We ran PBEsol on W substituting for Hf in HfNi2ZnAl4 (I4/mmm) (1 in 4) and found that its substitution energy is 1.17 eV. We ran SG4 on the (001) surface plane of GaCuMg4 (C2/c, no. 15) (film 7.2 angstroms in thickness) and found that its density of states within about 0.2 eV of the Fermi energy is 0.428 states/eV per atom. When Si at the O position (Si_O) in tetragonal barium dioxide (1 of 16 replaced) is calculated with DD-RSH-CAM, the calculated HOMO-LUMO gap is 2.866 eV, the net spin magnetisation per cell is 2 μB and the highest spin magnetic moment among all atomic sites is 0.181 μB. We ran PBEsol on NbRuCoAg (Pmmm) (remark: doubtful: the average over energy may be far from the value at the Fermi level itself, and can even change the other way) and found that its spin polarization near EF is -43.56 %. We ran PET-OMat-S (machine-learned potential) on CuCoTi2 (Fm-3m, no. 225) and found that its formation energy per atom is -0.20 eV/atom. When Sr3SeTe2 (Immm, no. 71) is calculated with SevenNet-l3i5 (machine-learned potential), the formation energy per atom is -1.84 eV/atom. When Mo3BaSe3 (P6_3/m, no. 176) is calculated with optPBE-vdW, the formation energy per atom is -0.85 eV/atom. We ran PBEsol on Ti substituting for V in CaV2O6 (C2/m) (1 in 6) and found that its substitution energy is 0.82 eV. We ran PBEsol on AgSi2P3 (Cm, no. 8) and found that its cell volume per atom is 19.1 A^3/atom. We ran optPBE-vdW on As at the Se position (As_Se) in RuBa2O2Se2 (C2/m, no. 12) (x_As = 12.5%) and found that its net spin magnetisation per cell is 7.001 μB and its highest spin magnetic moment among all atomic sites is 1.389 μB. When the (010) surface plane of RbSbF3Br (P-1, no. 2) (film 6.8 angstroms in thickness) is calculated with HISS, the valence band maximum below the vacuum level is 7.16 eV. When Pb substituting for In in La2ScInO6 (P21/c) (1 in 4) is calculated with DD-r²SCANH (remark: doubtful: a hybrid seldom loses a moment, so this one has probably kept a false state from its start), the calculated largest eigenvalue gap in the neighborhood of the Fermi level is 2.898 eV, the calculated HOMO-LUMO gap is 0.000 eV, the net spin magnetisation per cell is 0.000 μB and the highest spin magnetic moment among all atomic sites is 0.000 μB. When Pb at the Ge position (Pb_Ge) in Sc4GeS2 (P2_1/m, no. 11) (1 of 4 replaced) is calculated with PBEsol, the density of states within about 0.4 eV of the Fermi energy is 0.645 states/eV per atom. We ran PBEsol on the (110) surface plane of CoFe3Mn (Imm2, no. 44) (film 4.0 angstroms in thickness) (remark: doubtful) and found that its mean nearest-neighbour (NN) spacing is 2.350 Å, its z_max − z_min of the slab's atomic positions is 2.187 Å and its minimum nearest-neighbour distance is 2.312 Å. When Cu2NiLa (R3m, no. 160) is calculated with optB86b-vdW (remark: doubtful: it includes the strain energy of another functional's geometry), the formation energy per atom is -0.21 eV/atom. When the (010) surface plane of iron(II) diphosphate (C2/m, no. 12) (film 4.0 angstroms in thickness) is calculated with PBEsol+SOC, the electron affinity (EA) is 4.35 eV. We ran PBEsol+DMFT on the (110) surface of Sc5CoGa4 (P4/mmm) (4.5 Å film) and found that its long-time d-shell moment in the paramagnet (maximum over sites) is 0.258 μB, its maximum short-time (τ = 0) d-shell moment is 1.473 μB and its quasiparticle mass renormalization is 1.088. We ran PBEsol on Lu substituting for Sc (site 2 of 2) in Sc8GeAs5 (I-4) (1 in 16) and found that its density of states within about 0.4 eV of the Fermi energy is 0.839 states/eV per atom. When a neutral Al vacancy in Ti2RuAl3 (P63/mmc) (36-atom cell) is calculated with optPBE-vdW, the density of states within about 0.4 eV of the Fermi energy is 0.970 states/eV per atom. Experimentally, SnAgY (P63mc) has a = 4.683, c = 7.372 Å (polycrystal, X-ray diffraction). We ran r2SCAN on SnAgY (P6_3mc, no. 186) and found that its length of lattice vector a is 4.706 Å, its c is 7.446 Å, its density is 7.335 g/cm3, its mean nearest-neighbour (NN) spacing is 2.888 Å and its minimum nearest-neighbour distance is 2.808 Å. We ran PBEsol on neutral C in an interstitial position (C_i) in Co8WNbTa2 (P3m1, no. 156) (36-atom host supercell, chemical potentials taken from the elemental phases) and found that its defect formation enthalpy ΔHf is 0.77 eV. When Sb at the P position (Sb_P) in RhSrPF (P4/nmm, no. 129) (1 of 8 replaced) is calculated with BLYP (remark: doubtful: it includes the strain energy of another functional's geometry), the substitution energy is 1.02 eV. Experiment gives AgInTe2 (chalcopyrite, I-42d) a density of 6.12 g/cm³ (X-ray). When silver indium ditelluride (Pna2_1, no. 33) is calculated with HSE06, the length of lattice vector a is 7.900 Å, the unit-cell parameter b is 9.209 Å, the c is 7.533 Å, the density is 5.792 g/cm3, the mean nearest-neighbour (NN) spacing is 2.803 Å and the minimum nearest-neighbour distance is 2.800 Å. We ran r2SCAN on GaPtRh6 (C2/m, no. 12) and found that its length of lattice vector a is 8.516 Å, its unit-cell parameter b is 3.836 Å and its c is 7.652 Å.